Simulation summary

| compound | space group | case | method | result | expt. |
|---|---|---|---|---|---|
| La7BiO12 | P3m1 | - | r2SCAN+rVV10 | V/N 16 Å³ per atom | - |
| (111)-oriented CaBr2 surface | Pa-3 | - | r2SCAN+rVV10 | ionization energy 7.5 eV | - |
| Y8HfN8F2 | R3m | - | r2SCAN+rVV10 | formation enthalpy -2.3 eV per atom | - |
| TcBe4Si | F-43m | - | r2SCAN | net magnetic moment μ 0.0 μB per atom | - |
| Ti3Al | P63/mmc | - | r2SCAN | K0 121 GPa | bulk modulus 113 GPa |
| AgIrS2 | R3m | - | r2SCAN | calculated lowest direct bandgap 1.01 eV | - |
| Zn3Si8N10 | P2_1/m | - | r2SCAN | formation enthalpy -0.8 eV per atom | - |
| CsGdOs4Si4 | P4/mmm | - | r2SCAN | K0 67 GPa | - |
| HgW18S35 | P3m1 | - | HSE06 | calculated band gap 0.4 eV | - |
| Li4Ta7PoO22 | R-3 | - | r2SCAN | density ρ 7.38 g/cm^3; decomposition energy (negative if stable) 49 meV/atom; cohesive energy (E_coh) 6.47 eV per atom | - |
| KSc22C17 | P-1 | - | r2SCAN | formation enthalpy -0.5 eV per atom | - |
| CdZn4Te4S | Imm2 | interstitial H | the study of a defect (r2SCAN+rVV10, against HSE06's band edges) | E_form (mid-gap Fermi level, growth conditions favoring the defect) 2.03 eV | - |